SrGeO3 in C2/c / r2SCAN / electronic permittivity: 3.08 / ionic permittivity: 6.65 / refractive index: 1.75 / birefringence: 0.046 / reflectance below the gap: 0.075 / electronic polarisability: 7.36 Å³ per formula unit
Ca2ZrTiSi2O10 in P-1 / r2SCAN / electronic permittivity: 3.74 / ionic permittivity: 15.4 / refractive index: 1.93 / birefringence: 0.146 / reflectance below the gap: 0.101 / electronic polarisability: 22.1 Å³ per formula unit
K2BaCr2O8 in R-3m / r2SCAN / electronic permittivity: 3.07 / refractive index: 1.75 / birefringence: 0.075 / reflectance below the gap: 0.075 / electronic polarisability: 19.7 Å³ per formula unit / highest polar longitudinal frequency: 986 cm-1
rubidium chlorate in R3m / HSE06 / electronic permittivity: 2.34 / refractive index: 1.53 / birefringence: 0.113 / reflectance below the gap: 0.044 / electronic polarisability: 6.38 Å³ per formula unit [experiment: refractive index 1.484 (powder, at 589 nm, along c, grain immersion in white light)]
BiScO3 in R3c / HSE06 / electronic permittivity: 5.09 / refractive index: 2.26 / birefringence: 0.055 / reflectance below the gap: 0.149 / electronic polarisability: 9.50 Å³ per formula unit
HgCdSe2 in P-4m2 / HSE06 / electronic permittivity: 8.04 / refractive index: 2.83 / birefringence: 0.034 / reflectance below the gap: 0.229 / electronic polarisability: 19.2 Å³ per formula unit
Ba3SrZn2W2O12 in R3m / r2SCAN / electronic permittivity: 4.52 / ionic permittivity: 30.9 / refractive index: 2.13 / birefringence: 0.001 / reflectance below the gap: 0.130 / electronic polarisability: 34.0 Å³ per formula unit
Mn2TiS6 in P-3m1 / HSE06 / electronic permittivity: 14.2 / refractive index: 3.77 / birefringence: 1.573 / reflectance below the gap: 0.337 / electronic polarisability: 32.6 Å³ per formula unit
LuBiO3 in R3c / r2SCAN / electronic permittivity: 5.00 / ionic permittivity: 22.1 / refractive index: 2.24 / birefringence: 0.034 / reflectance below the gap: 0.146 / electronic polarisability: 10.4 Å³ per formula unit
Ba3ScIrO6 in R-3c / HSE06 / electronic permittivity: 4.49 / refractive index: 2.12 / birefringence: 0.148 / reflectance below the gap: 0.129 / electronic polarisability: 21.8 Å³ per formula unit
Cu2NiO4 in C2/c / HSE06 / electronic permittivity: 8.63 / refractive index: 2.94 / birefringence: 0.667 / reflectance below the gap: 0.242 / electronic polarisability: 11.6 Å³ per formula unit
Cs4KLiGa2F12 in R-3m / HSE06 / electronic permittivity: 2.15 / refractive index: 1.47 / birefringence: 0.006 / reflectance below the gap: 0.036 / electronic polarisability: 23.3 Å³ per formula unit
CaMnGeO4 in Pnma / r²SCAN+U and HSE06 / electronic permittivity: 3.12 / ionic permittivity: 5.38 / refractive index: 1.77 / birefringence: 0.094 / reflectance below the gap: 0.077 / electronic polarisability: 9.33 Å³ per formula unit
KCd4P3 in R-3m / r2SCAN / electronic permittivity: 10.6 / ionic permittivity: 16.3 / refractive index: 3.25 / birefringence: 0.806 / reflectance below the gap: 0.280 / electronic polarisability: 35.7 Å³ per formula unit
Mg3Nb2O8 in Cmce / r2SCAN / electronic permittivity: 3.41 / ionic permittivity: 5.05 / refractive index: 1.85 / birefringence: 0.017 / reflectance below the gap: 0.088 / electronic polarisability: 16.5 Å³ per formula unit
HfRuIrAl in F-43m / HSE06 / electronic permittivity: 26.8 / refractive index: 5.18 / birefringence: 0.000 / reflectance below the gap: 0.457 / electronic polarisability: 13.0 Å³ per formula unit
Ba2SrSc2O6 in I4/mmm / HSE06 / electronic permittivity: 3.72 / refractive index: 1.93 / birefringence: 0.014 / reflectance below the gap: 0.101 / electronic polarisability: 19.9 Å³ per formula unit
Lu(SeO3)F in P21/c / HSE06 / electronic permittivity: 3.32 / refractive index: 1.82 / birefringence: 0.145 / reflectance below the gap: 0.085 / electronic polarisability: 8.09 Å³ per formula unit
CuBS2 in P21 / HSE06 / electronic permittivity: 6.82 / refractive index: 2.61 / birefringence: 0.252 / reflectance below the gap: 0.199 / electronic polarisability: 9.94 Å³ per formula unit
thortveitite-type magnesium pyroarsenate / r2SCAN (remark: has imaginary modes) / electronic permittivity: 2.97 / refractive index: 1.72 / birefringence: 0.054 / reflectance below the gap: 0.071 / electronic polarisability: 12.3 Å³ per formula unit / highest polar longitudinal frequency: 1080 cm-1
GaSiTe3 in P-31m / r²SCAN and r²SCAN+rVV10 / electronic permittivity: 13.3 / ionic permittivity: 9.15 / refractive index: 3.64 / birefringence: 0.894 / reflectance below the gap: 0.324 / electronic polarisability: 28.0 Å³ per formula unit
La2ScTaO7 in Imma / r2SCAN / electronic permittivity: 4.53 / ionic permittivity: 31.7 / refractive index: 2.13 / birefringence: 0.037 / reflectance below the gap: 0.130 / electronic polarisability: 19.6 Å³ per formula unit
Ba6Mg7F26 in Immm / HSE06 / electronic permittivity: 2.21 / refractive index: 1.49 / birefringence: 0.008 / reflectance below the gap: 0.038 / electronic polarisability: 36.5 Å³ per formula unit
GaAlO3 in Pna21 / HSE06 / electronic permittivity: 3.34 / refractive index: 1.83 / birefringence: 0.009 / reflectance below the gap: 0.086 / electronic polarisability: 5.03 Å³ per formula unit